We ran PET-OMAD-S (machine-learned potential) on wurtzite ZnTe [P63mc] and found that its volume is 28.0 Å³ per atom. In the lab, it shows a volume of 27.59 Å³/atom (diffraction). We ran GW (G0W0@PBE) on half-Heusler TiPtSn [F-43m] and found that its calculated band gap is 1.06 eV. We ran WC on α-Zr2N2S (+2% biaxial strain in (0001), no Poisson relaxation) and found that its calculated band gap is 0.55 eV. When Zr2N2S (P63/mmc) is measured, the optical gap is 2.9 eV (film, nanostructure, 99 nm, ellipsometry). When cubic vanadium iron antimonide (VFeSb) [F-43m] (8 GPa) is calculated with PET-MAD-S 1.6 (machine-learned potential), the mean lattice thermal conductivity at 300 K is 24.83 W/(m K) and the mean lattice thermal conductivity at 300 K with a single isotope of each element is 25.11 W/(m K). Measurements on VFeSb (half-Heusler, F-43m) at ambient pressure find a thermal conductivity of 13 W/(m K) (298 K). When TaLuS2 [P-6m2] is calculated with DFT (r2SCAN), the formation energy is -1.15 eV per atom. When tetragonal scandium gallium aluminum nitride (ScGaAl2N4) [I-4] is calculated with DFT (PBEsol), the hole mass (harmonic mean over directions) is 2.327 m_e, the shear modulus (Hill average) is 77.84 GPa, the Young's modulus (Hill average) is 204.2 GPa, the elastic constant C11 is 244.8 GPa and the elastic constant C12 is 150.3 GPa. We ran AM05 on rock-salt CaSe [Fm-3m] (ε_biax = -1% in the (001) plane) and found that its hole mass (harmonic mean over directions) is 0.379 m_e. We ran GW (G0W0@PBEsol) on wurtzite AlN (-0.75% uniaxial deformation along [11-20]) and found that its calculated smallest direct gap is 5.822 eV. When unstrained AlN (2H, P63mc) is measured, the band gap is 6.2 eV (direct).